{"compound": "Mg2InBi", "space_group": "P4/mmm", "system": "Sb substituting for Bi, 1 in 8", "method": "HSE06", "DOS within ~0.4 eV of EF [states/eV per atom]": 0.335}
{"compound": "tetragonal Sc2MnPt9 intermetallic", "space_group": "P4/mmm", "system": "H_i⁰, 24 atoms per supercell", "method": "MS1", "DOS within ~0.4 eV of EF [states/eV per atom]": 0.613, "spin polarization around the Fermi energy [%]": 16.39, "total spin moment ms of the cell [μB]": 8.826, "largest local magnetic moment (spin contribution) [μB]": 4.090}
{"compound": "rhombohedral Ti3Mo3Al2 intermetallic", "space_group": "R32", "system": "C_i⁰, 32 atoms per supercell", "method": "r²SCAN", "DOS within ~0.4 eV of EF [states/eV per atom]": 0.931}
{"compound": "orthorhombic Ca2InGaPN", "space_group": "Imm2", "method": "r²SCAN", "DOS within ~0.4 eV of EF [states/eV per atom]": 0.176, "energy of mixing ΔE_mix (reference states: Ca2InGaN2 and Ca2InGaP2, both in space group P4mm) [meV per atom]": 94.31}
{"compound": "monoclinic iridium nickel selenide (IrNiSe4)", "space_group": "C2/m", "system": "S_Se (next to 2 Ir and 1 Ni), 1 out of 24", "method": "HSE06+D3(BJ)", "DOS within ~0.4 eV of EF [states/eV per atom]": 0.258}
{"compound": "cubic zirconium cobalt germanide (Zr4Co7Ge6)", "space_group": "Im-3m", "system": "Ag_Zr, 1 out of 8", "method": "r²SCAN", "DOS within ~0.4 eV of EF [states/eV per atom]": 0.436}
{"compound": "Heusler NbCo2Al", "space_group": "Fm-3m", "method": "GGA-PBEsol", "DOS within ~0.4 eV of EF [states/eV per atom]": 0.533, "spin polarization around the Fermi energy [%]": 11.03, "largest local magnetic moment (spin contribution) [μB]": 0.992, "lab value": "ordered moment = 0.67 μB (for Co)"}
{"compound": "tetragonal Zr2PtNi2 intermetallic", "space_group": "P4/mbm", "system": "Au_Pt, 1 out of 6", "method": "r2SCAN+rVV10+SOC", "DOS within ~0.4 eV of EF [states/eV per atom]": 0.641}
{"compound": "hexagonal SrLa2Cu6 intermetallic", "space_group": "P6/mmm", "method": "GGA-PBEsol", "DOS within ~0.4 eV of EF [states/eV per atom]": 0.596}
{"compound": "cubic lanthanum aluminum oxide (La6Al2O)", "space_group": "Fm-3m", "system": "v_La⁰, 36 atoms per supercell", "method": "r2SCAN+D3(BJ)", "DOS within ~0.4 eV of EF [states/eV per atom]": 0.963}
{"compound": "trigonal Pt2In3 intermetallic", "space_group": "P-3m1", "system": "Sn_In (11-fold site), 1 out of 18", "method": "mBEEF", "DOS within ~0.4 eV of EF [states/eV per atom]": 0.241}
{"compound": "rhombohedral Y4PdAg2Ga intermetallic", "space_group": "R-3m", "system": "Cd_Ga, 1 out of 4", "method": "r2SCAN+rVV10", "DOS within ~0.4 eV of EF [states/eV per atom]": 0.611}
{"compound": "trigonal tantalum tin sulfide (TaSn3S8)", "space_group": "P-3m1", "system": "Se_S (site 4 of 4), 1 out of 24", "method": "optB88-vdW", "DOS within ~0.4 eV of EF [states/eV per atom]": 0.199}
{"compound": "rhombohedral Sc4PdCu2Ga intermetallic", "space_group": "R-3m", "system": "Cu_Pd⁰, 32 atoms per supercell", "method": "r²SCAN", "DOS within ~0.4 eV of EF [states/eV per atom]": 0.668}
{"compound": "monoclinic ZrNi5Zn7 intermetallic", "space_group": "C2", "system": "Zn_Ni⁰ (11-fold site), 26 atoms per supercell", "method": "GGA-PBEsol", "DOS within ~0.4 eV of EF [states/eV per atom]": 0.556}
{"compound": "trigonal Rh2Al3 intermetallic", "space_group": "P-3m1", "method": "SOGGA11", "DOS within ~0.4 eV of EF [states/eV per atom]": 0.511}
{"compound": "monoclinic Ni6Sn7Bi intermetallic", "space_group": "Pm", "system": "Pb_Sn (site 5 of 7), 1 out of 14", "method": "AM05", "DOS within ~0.4 eV of EF [states/eV per atom]": 0.462}
{"compound": "orthorhombic Ag6Au2Al intermetallic", "space_group": "Immm", "method": "GGA-PBEsol", "DOS within ~0.4 eV of EF [states/eV per atom]": 0.283, "frequency of the highest optical mode at Γ in the computed cell [cm⁻¹]": 208.6, "energy of mixing ΔE_mix (reference states: Ag8Al and Au8Al, both in space group I4/mmm) [meV per atom]": -31.01}
{"compound": "rhombohedral Y2Ir3Ga intermetallic", "space_group": "R-3m", "method": "optB88-vdW", "DOS within ~0.4 eV of EF [states/eV per atom]": 0.621}
{"compound": "monoclinic Ti5Nb5Mo2 intermetallic", "space_group": "C2/m", "system": "v_Ti⁰ (next to 6 Mo, 6 Nb and 2 Ti), 36 atoms per supercell", "method": "GGA-PBEsol", "DOS within ~0.4 eV of EF [states/eV per atom]": 1.433}
{"compound": "rhombohedral RhPt3Al4 intermetallic", "space_group": "R3", "system": "Zn_Al (next to 6 Al, 5 Pt and 2 Rh), 1 out of 16", "method": "vdW-DF-cx", "DOS within ~0.4 eV of EF [states/eV per atom]": 0.422}
{"compound": "monoclinic titanium cobalt iridium germanide (Ti4Co3IrGe4)", "space_group": "Pm", "method": "MS0", "DOS within ~0.4 eV of EF [states/eV per atom]": 0.674}
{"compound": "orthorhombic tantalum rhodium silicide (TaRhSi)", "space_group": "Pnma", "method": "HSE06", "remark": "doubtful: the average over energy may be far from the value at the Fermi level itself, and can even change the other way", "DOS within ~0.4 eV of EF [states/eV per atom]": 0.192}
{"compound": "tetragonal lanthanum nickel palladium boride (La2Ni2Pd4B)", "space_group": "I4/mmm", "method": "WC", "DOS within ~0.4 eV of EF [states/eV per atom]": 0.412}